compound  symmetry  case  method  remark  result  experiment
hcp cobalt  -  +3.6% biaxial strain in the (0001) plane  r2SCAN  doubtful: the result may have an error that comes from the set-up or the analysis  min. optical phonon freq. at Γ (imag. as negative) -198.8 cm^-1  -
Ca2SnTiO6 (calcium tin titanium oxide)  P4/mmm  -  vdW-DF-cx  doubtful: it includes the strain energy of another functional's geometry  formation energy -2.89 eV/atom  -
Cu3In2AlO6 (copper indium aluminum oxide)  C2/m  +4.5% biaxial strain in the (010) plane  MACE-MPA-0 (machine-learned potential)  -  E(ε) − E(0) 42.89 meV per atom; ⟨σ_∥⟩ (tension positive) 11.14 GPa  -
CuInMn2O6 (copper indium manganese oxide)  C2/c  -  r2SCAN  -  magnetization M 0.00 μB per atom  -
scheelite-type zirconium silicate  -  -0.5% biaxial strain in the (001) plane  SevenNet-0+D3(BJ) (machine-learned potential)  -  E(ε) − E(0) 0.666 meV per atom; ⟨σ_∥⟩ (tension positive) -2.146 GPa  -
Pt5TlSi (platinum thallium silicide)  P4/mmm  +0.75% biaxial strain in the (001) plane  SevenNet-0 (machine-learned potential)  -  E(ε) − E(0) 0.974 meV per atom; ⟨σ_∥⟩ (tension positive) 1.219 GPa  -
Ga2Al2N3Sb  Pm  -  rSCAN  doubtful: it includes the strain energy of another functional's geometry  formation energy -0.57 eV/atom  -
GeSb2Se4  -  nanosheet  LDA  doubtful  E_vac − E_CBM 5.82 eV  -
HfCoPtSi2 (hafnium cobalt platinum silicide)  Cmme  -  r2SCAN  -  density 11.17 g/cm^3; average nearest-neighbor distance ⟨d_NN⟩ 2.388 Å; a-axis lattice constant 5.424 Å; unit-cell edge length b 9.748 Å; cell parameter along the c axis 5.498 Å; mean Pt-site bond distance (CN = 4) 2.411 Å  -
intermetallic Al2Mo  P-3m1  -  PET-OMAD-S (machine-learned potential)  -  V/N 14.9 Å³/atom  -
Ge2SSe  Amm2  at 1 GPa  rVV10  -  V/N 22.3 Å³/atom  -
IrSe2  P-3m1  +1.2% biaxial strain in the (0001) plane  LDA  -  V/N 19.1 Å³/atom  unstrained IrSe2 (Pnma): volume = 19.35 Å³/atom (diffraction)
SrCa3Mn4O12 (strontium calcium manganese oxide)  Pm  -  r2SCAN  -  magnetization M 0.60 μB per atom  -
Ba2HfNbO6 (barium hafnium niobium oxide)  P4/mmm  -  AM05  -  V/N 14.1 Å³/atom  -
WMoS4  P-6m2  -  LDA  doubtful: it includes the strain energy of another functional's geometry  formation energy -1.12 eV/atom  -
w-boron arsenide  -  -  PET-OMat-S+D3(BJ) (machine-learned potential)  -  V/N 13.6 Å³/atom  BAs (F-43m): volume = 13.63 Å³/atom (diffraction)
LaTiO2Se  P4/mmm  on the lattice of LaTiO2S  PBE  -  electronic density of states near the Fermi level (within about 0.2 eV) 0.370 states/eV per atom  -
AgAuCu3Al5  Cm  -  PBE  -  shortest center-to-vertex distance in the Al coordination polyhedron 2.429 Å; longest Al bond length in the first coordination shell 3.196 Å  -
SnHgSeTe  R3m  -  rVV10  -  min. optical phonon freq. at Γ (imag. as negative) 57.40 cm^-1  -
MgCdSn2O6  R3  -  SevenNet-l3i5+D3(BJ) (machine-learned potential)  -  bulk modulus K 139 GPa  -
La2FeScO6 (lanthanum iron scandium oxide)  P4/mmm  -  PBE  doubtful: it includes the strain energy of another functional's geometry  formation energy -2.83 eV/atom  -
In2AlN2Sb  Pm  -  PET-OMat-S (machine-learned potential)  without LO-TO splitting  maximum zone-center phonon frequency (no LO-TO splitting) 772 cm^-1  -
Mg2ZnO3 (magnesium zinc oxide)  P-3m1  -3.6% uniaxial strain along [0001]  r2SCAN  -  static dielectric constant κ 12.5  -
ZrVSe2Te2  Pm  -  PBE+D3(BJ)  -  electronic density of states near the Fermi level (within about 0.2 eV) 0.520 states/eV per atom; spin polarisation of the electronic states near the Fermi level 56.08 %; largest local magnetic moment (spin contribution) 1.338 μ_B  -